According to WC, Ir<sub>3</sub>Au (R-3m, #166) has an electronic DOS in a window of about ±0.2 eV centered on the Fermi energy of 0.905 states/eV per atom and an average electron speed at the Fermi level of 5.314 10⁵ m/s. According to hybrid DFT (HSE06), BaScGa (P4/nmm, #129) has an electronic DOS in a window of about ±0.2 eV centered on the Fermi energy of 0.251 states/eV per atom, a VRH shear modulus G of 21.17 GPa, a Young's modulus (Voigt–Reuss–Hill average) of 52.69 GPa, an elastic tensor component C<sub>11</sub> of 77.17 GPa, an elastic tensor component C<sub>12</sub> of 5.03 GPa and an elastic tensor component C<sub>13</sub> of 23.46 GPa. According to mBEEF, Pd3In (Pm-3m) (-1.6% uniaxial strain along [110]) has an electronic DOS in a window of about ±0.2 eV centered on the Fermi energy of 0.771 states/eV per atom, an average electron speed at the Fermi level of 3.736 10⁵ m/s, a strain energy of 0.173 meV per atom and an axial stress under uniaxial loading (tensile positive) of -1.762 GPa. According to GAM, Ti<sub>2</sub>Ir (I4/mcm, #140) has an electronic DOS in a window of about ±0.2 eV centered on the Fermi energy of 1.782 states/eV per atom. According to hybrid DFT (HSE06), PtPd<sub>2</sub>Cd (P4/mmm, #123) has an electronic DOS in a window of about ±0.2 eV centered on the Fermi energy of 0.488 states/eV per atom, an average electron speed at the Fermi level of 6.016 10⁵ m/s, a VRH shear modulus G of 41.53 GPa, a Young's modulus (Voigt–Reuss–Hill average) of 114.9 GPa, an elastic tensor component C<sub>11</sub> of 203.6 GPa and an elastic tensor component C<sub>12</sub> of 125.8 GPa. According to DFT (PBEsol), ScNi2Si2 (I4/mmm) has an electronic DOS in a window of about ±0.2 eV centered on the Fermi energy of 0.707 states/eV per atom. According to optB88-vdW, Ti<sub>3</sub>InB (Pm-3m, #221) has an electronic DOS in a window of about ±0.2 eV centered on the Fermi energy of 0.755 states/eV per atom. According to DFT-LDA, ordered Ta<sub>0.5</sub>Nb<sub>0.5</sub>Mo<sub>2</sub> (P-3m1, #164) has an electronic DOS in a window of about ±0.2 eV centered on the Fermi energy of 0.514 states/eV per atom. At the DFT (PBEsol) level, BaAuP (I4<sub>1</sub>md, #109) (with the lattice vectors of BaAgP) shows an electronic DOS in a window of about ±0.2 eV centered on the Fermi energy of 0.081 states/eV per atom. At the DFT-LDA level, Si<sub>2</sub>CGe (Pmm2, #25) shows an electronic DOS in a window of about ±0.2 eV centered on the Fermi energy of 0.200 states/eV per atom and an average electron speed at the Fermi level of 5.863 10⁵ m/s. At the PBEsol+SOC level, TiAg2 (P4/nmm) (remark: doubtful) shows an electronic DOS in a window of about ±0.2 eV centered on the Fermi energy of 0.494 states/eV per atom. Experimentally, PdCoO2 (R-3m) at ambient pressure has a plasma energy of 4.09 eV (single crystal, in the basal plane, Drude fit to the optical conductivity). At the DFT (r2SCAN) level, delafossite PdCoO<sub>2</sub> (R-3m, #166) (external pressure of 7.5 GPa) shows an electronic DOS in a window of about ±0.2 eV centered on the Fermi energy of 0.113 states/eV per atom, a free-carrier plasma energy averaged over all directions of 3.912 eV, a free-carrier plasma energy in the ab plane of 4.789 eV, a direction-averaged resistivity scaling figure of merit (ρ<sub>0λ</sub>) of 22.82 10⁻¹⁶ Ω m² and a product of resistivity and electron mean free path in the ab plane of 15.23 10⁻¹⁶ Ω m². At the DFT (PBEsol) level, TiMo<sub>2</sub>Si<sub>6</sub> (C222, #21) shows an electronic DOS in a window of about ±0.2 eV centered on the Fermi energy of 0.388 states/eV per atom. According to LAK, Zr<sub>2</sub>As<sub>2</sub>O (C2/m, #12) has an electronic DOS in a window of about ±0.2 eV centered on the Fermi energy of 0.153 states/eV per atom. According to HSE06+D3(BJ), ZrTe<sub>2</sub> (zirconium ditelluride) (P6<sub>3</sub>mc, #186) (with the lattice vectors of TiTe<sub>2</sub>) has an electronic DOS in a window of about ±0.2 eV centered on the Fermi energy of 0.306 states/eV per atom. According to LDA (VWN), HfSeTe (P3m1, #156) (+1% isotropic strain within the (0001) plane) has an electronic DOS in a window of about ±0.2 eV centered on the Fermi energy of 0.171 states/eV per atom and an average electron speed at the Fermi level of 3.122 10⁵ m/s. At the DFT (r2SCAN) level, RuAl (ruthenium aluminide) (P4/mmm, #123) shows an electronic DOS in a window of about ±0.2 eV centered on the Fermi energy of 0.760 states/eV per atom, an average electron speed at the Fermi level of 5.763 10⁵ m/s, a free-carrier plasma energy averaged over all directions of 8.020 eV, a free-carrier plasma energy in the ab plane of 7.998 eV, a c-axis Drude plasma frequency of 8.063 eV and a direction-averaged resistivity scaling figure of merit (ρ<sub>0λ</sub>) of 5.569 10⁻¹⁶ Ω m². At the DFT-LDA level, V<sub>2</sub>AlC (vanadium aluminum carbide) (R3m, #160) shows an electronic DOS in a window of about ±0.2 eV centered on the Fermi energy of 0.541 states/eV per atom and an average electron speed at the Fermi level of 3.187 10⁵ m/s. According to hybrid DFT (HSE06), VIr<sub>7</sub> (Fm-3m, #225) has an electronic DOS in a window of about ±0.2 eV centered on the Fermi energy of 0.628 states/eV per atom, a VRH shear modulus G of 267.9 GPa, a Young's modulus (Voigt–Reuss–Hill average) of 651.8 GPa, an elastic tensor component C<sub>11</sub> of 653.1 GPa, an elastic tensor component C<sub>12</sub> of 247.9 GPa and an elastic tensor component C<sub>44</sub> of 323.1 GPa. According to r2SCAN+SOC, CuRhPt<sub>2</sub>Al<sub>4</sub> (P4mm, #99) has an electronic DOS in a window of about ±0.2 eV centered on the Fermi energy of 0.338 states/eV per atom. At the hybrid DFT (HSE06) level, InCu<sub>2</sub>SiS<sub>4</sub> (I-42m, #121) (with the lattice vectors of AuCu<sub>2</sub>SiS<sub>4</sub>) shows an electronic DOS in a window of about ±0.2 eV centered on the Fermi energy of 0.219 states/eV per atom. At the rSCAN level, Ag2Al (Fm-3m) shows an electronic DOS in a window of about ±0.2 eV centered on the Fermi energy of 0.380 states/eV per atom and an average electron speed at the Fermi level of 12.27 10⁵ m/s. At the r2SCAN+SOC level, LaRuNAs (P4/nmm, #129) shows an electronic DOS in a window of about ±0.2 eV centered on the Fermi energy of 0.366 states/eV per atom. According to rev-vdW-DF2, Y<sub>2</sub>ZrP<sub>3</sub> (I4/mmm, #139) (-0.5% isotropic strain within the (001) plane) has an electronic DOS in a window of about ±0.2 eV centered on the Fermi energy of 0.264 states/eV per atom, a strain energy of 0.976 meV per atom and a mean in-plane stress σ<sub>∥</sub> (positive = tensile) of -1.445 GPa.